| crystal | symmetry | case | method | remark | result | measured |
|---|---|---|---|---|---|---|
| LiFeTi2O6 | R3, No. 146 | neutral antisite lithium on the titanium sublattice (6-fold site), 40-atom simulation cell | hybrid DFT (HSE06) | not the ground state; doubtful | calculated widest gap near the Fermi level 1.060 eV | - |
| U2N3 | P-3m1, No. 164 | zirconium dopant on a uranium site, on 1 of 12 sublattice sites | DFT-PBEsol | - | density of states within about 0.4 eV of the Fermi level 1.207 states/eV per atom; spin polarisation near the Fermi level 57.95 %; net spin moment of the cell 15.92 μB; largest spin moment on one atom 1.105 μB | - |
| Ge6SSe3Te2 | P1 | neutral S interstitial, 36-atom cell | DFT-PBEsol | - | largest shift of a host atom 1.144 Å | - |
| ZrSe2 | P6_3mc, No. 186 | nanosheet, 3L | TASK | doubtful | electron affinity 4.9 eV | ZrSe2 (P-3m1): electron affinity = 5.02 eV ((001) face, photoemission threshold minus known band gap) |
| MnHg7S8 | P-4m2, No. 115 | far configuration | hybrid DFT (HSE06) | - | calculated widest gap near the Fermi level 0.519 eV; calculated gap between filled and empty levels 0.519 eV; net spin moment of the cell 10 μB; largest spin moment on one atom 4.441 μB | - |
| La3Pd2CuIn3 | P-62m, No. 189 | - | DFT-PBEsol | - | lowest optical phonon at the zone centre (negative if imaginary) 79.29 cm⁻¹ | - |
| PbCO2Cl | C2/m | (110) surface, 12.4 Å film | BLYP | - | electron affinity 3.2 eV | - |
| Cu9GaAl2 | P4/mmm, No. 123 | - | DFT (LDA) | - | density of states within about 0.4 eV of the Fermi level 0.275 states/eV per atom | - |
| ZrO2 | C2/m | (010) surface, 10.4 Å film | hybrid DFT (HSE06) | - | electron affinity 1.8 eV | ZrO2 (phase not stated): electron affinity = 2.5 eV |
| CrPd14Ag | P4/mmm, No. 123 | neutral vacancy on the palladium sublattice (site 4 of 5), 32-atom cell, chemical potentials of the pure elements | hybrid DFT (HSE06) | doubtful: it includes the strain energy of another functional's geometry | formation energy 1.1 eV | - |
| InGa3N3As | Cm, No. 8 | - | DFT (r2SCAN) | - | formation energy -0.1 eV/atom | - |
| LiTaO3 | Cmcm | (010) surface, 7.5 Å film | DFT-PBEsol | - | surface energy 3.1 J/m2 | - |